DFT results

## Cu3Zn(P2O7)2 (P1)
r2SCAN+U results
G-modulus: 49 GPa
Young's modulus of elasticity: 124 GPa

## SrHfP2 (R-3m)
Boltzmann equation in r2SCAN results
remark: without scattering by electrons; metallic, and in good metals electrons carry most of the heat; the lattice part leaves out scattering by electrons, so may be too high
electronic contribution to the thermal conductivity (WF law, PBEsol, 300 K): 23.00 W/(m·K)
lattice thermal conductivity anisotropy ratio κ_max/κ_min at 300 K (BTE, r2SCAN): 1.41
300 K lattice thermal conductivity (LTC) in the lowest-κ direction from r2SCAN Boltzmann transport calculations: 6.02 W/(m·K)
avg. lattice thermal conductivity (LTC) at 300 K with the r2SCAN meta-GGA: 7.7 W/(m·K)

## Cs3P7 (P41)
an optimally tuned hybrid (PBE-based) results
optimally tuned αSR: 29.3 %
position variance ⟨r²⟩ − ⟨r⟩² of the tuning Wannier function: 7.25 Å²

## SrPd4As2 (Cmmm)
linear response in r2SCAN results
e-ph coupling parameter λ from the r²SCAN meta-GGA: 0.76

## MgFeVMo3O14 (P1)
r2SCAN+U results
formation enthalpy: -2.08 eV per atom

## double perovskite Ba2HoNbO6
r2SCAN0 results
remark: 4f levels left out
calculated smallest valence-to-conduction band separation at the same k-point: 5.67 eV

## MgB2O4 (C2/c)
HSE06 with independent particles, at long wavelengths results
static birefringence Δn (HSE06, IPA): 0.024
static refractive index (HSE06, independent-particle approximation): 1.65
experiment: MgB2O4 (phase not stated): refractive index = 1.605 (at 589 nm, least principal value)

## GaThSbO6 (P312)
r2SCAN meta-GGA results
calculated density: 7.39 g/cm3
energy relative to competing phases: 21 meV per atom
cohesive energy of the solid: 5.73 eV per atom

## LiAlGeTe4 (I-4)
r2SCAN+rVV10 results
calculated density: 4.72 g/cm3
energy relative to competing phases: 17 meV per atom
cohesive energy of the solid: 3.25 eV per atom

## rhombohedral BiAlO3 (R3c)
an optimally tuned hybrid (PBE-based, with a spin-orbit correction) results
calculated Eg,dir − Eg,fund (OT hybrid functional): 0.02 eV

## Tl2SiSe3 (P-1)
phonons at Γ and the response to a field (r2SCAN+rVV10) results
low-frequency dielectric constant used as input to AMSET: 19.7
polar phonon effective energy ħω_eff: 12 meV

## CsPtTl4 (Pmma)
r2SCAN meta-GGA results
calculated bandgap: 0.00 eV

## Mn3Au11 (11-1) surface (C2/m)
r2SCAN meta-GGA results
work function Φ: 4.48 eV

## Mn2AlSi2 (C2/m)
r2SCAN meta-GGA results
average volume per atom: 13.1 A^3/atom

## V2Ga5 (P4/mbm)
r2SCAN meta-GGA results
average volume per atom: 15.4 A^3/atom
experiment: volume = 15.47 Å³/atom (diffraction)

## CsYZnTe3 (Cmcm)
phonons at Γ and the response to a field (r2SCAN+rVV10) results
low-frequency dielectric constant used as input to AMSET: 11.2
polar phonon effective energy ħω_eff: 17 meV

## Tl2TiS4 (Pbca)
r2SCAN meta-GGA results
bulk modulus B: 26 GPa

## ordered Hf0.2Zr0.8N (I4/m)
linear response in r2SCAN results
e-ph coupling parameter λ from the r²SCAN meta-GGA: 0.84

## Gd4Si3 (I-43d)
r2SCAN meta-GGA results
calculated density: 6.78 g/cm3
energy relative to competing phases: 60 meV per atom
cohesive energy of the solid: 5.04 eV per atom
DOS at the Fermi level: 0.07 per eV per atom

## LaBiO4 (021) surface (C2/c)
r2SCAN meta-GGA results
E_vac − E_VBM: 5.75 eV

## Sr5Cu2O8 (I4/mmm)
r2SCAN+U results
average volume per atom: 14.2 A^3/atom

## CuSb (P63/mmc)
r2SCAN+rVV10, Reuss's bound at 300 K results
BR (300 K, r2SCAN): 91.0 GPa

## BaGeTeO6 (P312), gap: G0W0
the Bethe-Salpeter equation (on r2SCAN's bands, from G0W0's gap) results
calculated first bright exciton energy (based on the G0W0 gap): 5.67 eV

## LiSc5Cd6 (Immm)
r2SCAN meta-GGA results
G-modulus: 32 GPa
Young's modulus of elasticity: 83 GPa